Calculated properties

DFT-PBEsol predicts that NiAs-type SnCu (P63/mmc) (at 9 GPa) has a computed bandgap energy of 0.00 eV.
Measurements on ZnTe (P63mc) find a band gap of 2.3 eV (nanostructure, micro-photoluminescence of single nanowires at room temperature). DFT-PBE predicts that wurtzite ZnTe (+1% biaxial strain parallel to (0001)) has a computed bandgap energy of 1.06 eV.